formula, symmetry, functional, theoretical bandgap energy [eV], expt.
Bi2S3, P-3m1, HSE, 1.35, "Bi2S3 (orthorhombic, Pnma): band gap 1.3 eV"
Na2MgSnS4, "I-42m, No. 121", HSE, 2.85, -